Computed values

Within PBE+D3(BJ), MoTeSe (R3m) ((0001) biaxial strain, ε = +2%) is found to have an energy relative to the unstrained structure of 9.083 meV/atom and a mean biaxial stress (tension positive) of 3.412 GPa.
Within r2SCAN, Ca2ZrVO6 (P-1) is found to have a maximum local spin moment of 0.960 μ_B.
Within r2SCAN+rVV10, HFeO<sub>2</sub> (C2/c) is found to have a magnetic moment of 0.0 Bohr magnetons per atom.
MoWSeTe<sub>3</sub> (P3m1) ((0001) biaxial strain, ε = -0.5%) was studied in GW (G₀W₀@PBEsol), where its calculated minimum direct band gap equals 1.118 eV.
CdHg2Zn2Te5 (Imm2) was studied in r2SCANh, where its calculated band gap equals 1.1 eV.
Within PET-OMat-S (machine-learned potential), NiCoRuSi<sub>6</sub> (Imm2) ((001) biaxial strain, ε = +1%) is found to have an energy relative to the unstrained structure of 1.720 meV/atom and a mean biaxial stress (tension positive) of 1.888 GPa.
Within PBEsol, zirconium orthosilicate (P2) is found to have an atomic volume of 16 Å³/atom. Measurements on ZrSiO4 (I41/amd) find a volume of 10.94 Å³/atom (diffraction).
CuGaW2O8 (P2) (-3.6% uniaxial strain along [001], other dimensions held) was studied in PET-MAD-S 1.6 (machine-learned potential), where its energy relative to the unstrained structure equals 13.57 meV/atom and its uniaxial stress σ (positive in tension) equals -11.69 GPa.
CsB<sub>2</sub>C<sub>6</sub> (Amm2) (under uniaxial strain of +0.8% in the [010] direction) was studied in LDA (remark: doubtful: the k-mesh, or the interpolation on it, may be too coarse), where its electronic density of states near the Fermi level (within about 0.2 eV) equals 0.236 states/eV per atom.
Mg2AsBr (R-3m) was studied in MACE-MPA-0 (machine-learned potential), where its incompressibility equals 42 GPa.
Within PBE, löllingite-type ruthenium diarsenide ((001) biaxial strain, ε = +1%) is found to have an atomic volume of 17 Å³/atom. In experiments on unstrained RuAs2 (Pnnm), the volume is 16.61 Å³/atom (diffraction).
Within PBEsol, CuBS<sub>2</sub> (I-42d) ((001) biaxial strain, ε = +2.4%) (remark: without LO-TO splitting) is found to have a highest Γ-point phonon frequency of 648 cm⁻¹.
Within PBE, ordered Zr<sub>0.5</sub>Hf<sub>0.5</sub>Si (Pmc2<sub>1</sub>) is found to have a crystal density of 7.754 g/cc, a mean nearest-neighbour distance of 2.601 Å, a cell length a of 3.797 Å, a b of 5.284 Å, a lattice parameter c of 6.958 Å and a ⟨d<sub>NN</sub>⟩ (Hf site, 7-fold coordination) of 2.775 Å.
Within HSE06@PBE, hafnia (Pca2<sub>1</sub>) ((010) biaxial strain, ε = +0.8%) is found to have a calculated band gap of 6.3 eV. In experiments on unstrained HfO2 (monoclinic, P21/c), the band gap is 5.7 eV.
hexagonal GST-225 (P-3m1) was studied in MS2, where its calculated minimum direct band gap equals 0.254 eV. In the lab, it shows an optical gap of 0.5 eV (hexagonal).
Zn<sub>4</sub>SSe<sub>2</sub>Te (Fmm2) was studied in HSE06@PBE, where its calculated band gap equals 2.1 eV.
In<sub>2</sub>Sc<sub>3</sub>BN<sub>6</sub> (P3m1) was studied in PET-OMAD-S (machine-learned potential), where its lowest Γ-point phonon frequency excluding acoustic modes (imaginary reported as negative) equals -552.6 cm⁻¹.
ordered Hf<sub>0.5</sub>Zr<sub>0.5</sub>S<sub>2</sub> (P2/m) (applied [010]–[100] shear of +2.25%) was studied in r2SCAN, where its calculated band gap equals 1.0 eV.
Within PBEsol, ordered Ta<sub>0.25</sub>Nb<sub>0.75</sub> (Fm-3m) is found to have an electronic density of states near the Fermi level (within about 0.2 eV) of 1.414 states/eV per atom and an average v<sub>F</sub> of 5.418 10⁵ m/s.
Within PET-MAD-S 1.6 (machine-learned potential), ordered Hf<sub>0.5</sub>Zr<sub>0.5</sub> (Cm) is found to have an incompressibility of 85 GPa.
Within HSE06@PBE, tetragonal ruthenium sesquisilicide (P-4c2) (under uniaxial strain of -4.5% in the [001] direction, other dimensions fixed) is found to have a calculated band gap of 0.7 eV. As measured, unstrained Ru2Si3 (tetragonal (high-temperature), P-4c2) has a band gap of 0.44 eV (high-temperature phase, from resistivity, resistivity vs temperature).
YSc6InN8 (C2/m) (+1.6% uniaxial strain along [001]) was studied in PBE, where its maximum distance from N to its first-shell neighbors equals 2.383 Å and its mean lateral strain ε<sub>lat</sub> equals -0.401 %.
GaZn<sub>2</sub>AgO<sub>4</sub> (P2/m) (under uniaxial strain of -1.2% in the [001] direction) was studied in PBEsol, where its cell length a equals 5.405 Å, its b equals 2.961 Å, its lattice parameter c equals 6.168 Å, its crystal density equals 6.870 g/cc, its mean nearest-neighbour distance equals 2.005 Å and its min. Ga–1NN distance equals 1.985 Å.
Within r2SCAN+rVV10, AlGa<sub>2</sub>BN<sub>4</sub> (P3m1) is found to have an atomic volume of 9 Å³/atom.
Within PBEsol+D3(BJ), In2Ga2PAs2Sb (Pmm2) (-0.8% uniaxial strain along [001]) is found to have an energy relative to the unstrained structure of 0.318 meV/atom and a uniaxial stress σ (positive in tension) of -0.420 GPa.
ZrCo<sub>2</sub>CaO<sub>6</sub> (P4/mmm) was studied in PBE (remark: doubtful), where its electronic density of states near the Fermi level (within about 0.2 eV) equals 0.414 states/eV per atom.
Within PBEsol, Hg4TeSe2S (P-42m) (remark: without LO-TO splitting) is found to have a highest Γ-point phonon frequency of 230 cm⁻¹.
Within GW (G₀W₀@PBE), tetragonal BTO (P4mm) (2 GPa) is found to have a calculated minimum direct band gap of 3.651 eV. Experimentally, BaTiO3 (tetragonal, P4mm) at ambient pressure has a smallest direct gap of 3.05 eV (single crystal, 298 K, from k^2 extrapolation, optical absorption edge).
Within GW (G₀W₀@LDA), CsCl-type CsBr (Pm-3m) is found to have a calculated minimum direct band gap of 6.671 eV. Experimentally, it has a band gap of 7.3 eV (CsCl type, mostly low-temperature values).
Within LDA, SnGe<sub>2</sub>SiO<sub>8</sub> (C2/m) (+3% biaxial strain parallel to (001), zero out-of-plane strain) is found to have a calculated band gap of 1.4 eV.
ReMo<sub>2</sub>TiS<sub>8</sub> (Imm2) (under uniaxial strain of +0.5% in the [100] direction) was studied in GFN1-xTB (tight binding) (remark: doubtful: it relaxed to a cell whose proportions differ from the given one's by over 8%), where its calculated band gap equals 0.0 eV.
Within SevenNet-l3i5 (machine-learned potential), MoMnB8 (P2/m, monoclinic) is found to have a lowest Γ-point phonon frequency excluding acoustic modes (imaginary reported as negative) of 132.3 cm⁻¹.